formula & space group & system & theory & remark & result & experimental value \\
\hline
L10 NiCu & - & - & EAM (force field) & without LO-TO splitting & maximum zone-center phonon frequency (no LO-TO splitting) 302 cm^-1 & - \\
CuPt-ordered GaAlAs2 & R3m & - & PBE0@PBE & - & computed energy gap 2.0 eV & - \\
ordered Mg$_{0.25}$Cd$_{0.75}$O & P3m1, no. 156 & - & MACE-MPA-0 (machine-learned potential) & - & compression modulus 91 GPa & - \\
ordered Cs$_{0.5}$Rb$_{0.5}$Cl$_{0.75}$Br$_{0.25}$ & P4mm, no. 99 & -0.8% biaxial strain parallel to (100) & GGA-PBE & - & E$_{strained}$ − E$_{unstrained}$ 0.380 meV per atom; avg. in-plane stress (+ = tension) -0.216 GPa & - \\
PtPdTe$_{2}$S$_{2}$ & Pm, no. 6 & +1.6% biaxial strain parallel to (001) & r²SCAN+D3(BJ) & - & first-shell S bond distance (max.) 2.551 Å; (001) out-of-plane strain -5.923 % & - \\
CaF2-type CoSi$_{2}$ & - & - & GGA-PBE & - & D(E) averaged from about 0.2 eV below to about 0.2 eV above E$_{F}$ 0.353 states/eV per atom; average electron speed at the Fermi level 7.350 10⁵ m/s; shear modulus (VRH average) 64.66 GPa; Hill-averaged Young's modulus 173.1 GPa; stiffness matrix element C11 236.1 GPa; stiffness matrix element C12 150.2 GPa & Young's modulus 160 GPa, C11 225 GPa (single crystal, 298 K, ultrasonic), C12 138 GPa (single crystal, 298 K, ultrasonic) \\
SrCaH4 & Pmn21 & - & PBE+D3(BJ) & - & formation energy -0.6 eV per atom & - \\
FeP & F-43m, no. 216 & - & GGA-PBE & - & mean atomic volume 15 A^3/atom & FeP (Pna21): volume 11.65 Å³/atom (diffraction) \\
ordered Sn$_{0.5}$Ge$_{0.5}$Se & - & 2D form, +1% uniaxial strain along the shortest lattice vector & GGA-PBE & doubtful: the k-points may have missed a band edge, or a crossing of bands & computed minimum direct energy gap 1.216 eV & - \\
SnAl2SiO6 & R3 & - & vdW-DF-cx & - & hole effective mass m$_{h}$* harmonically averaged over directions 1.765 m_0 & - \\
CdZnTiSe$_{4}$ & I-4, no. 82 & -1.5% biaxial strain parallel to (001) & GGA-PBEsol & - & lattice parameter a 5.484 Å; lattice parameter c 11.58 Å; density 5.165 g cm⁻³; average nearest-neighbour interatomic distance 2.436 Å; shortest Se nearest-neighbour distance 2.395 Å; first-shell Se bond distance (max.) 2.627 Å & - \\
TaNbCN & Pmm2, no. 25 & - & PET-OMat-S (machine-learned potential) & - & wavenumber of the lowest-lying optical phonon at the Brillouin zone centre (negative if imaginary) 138.4 cm^-1 & - \\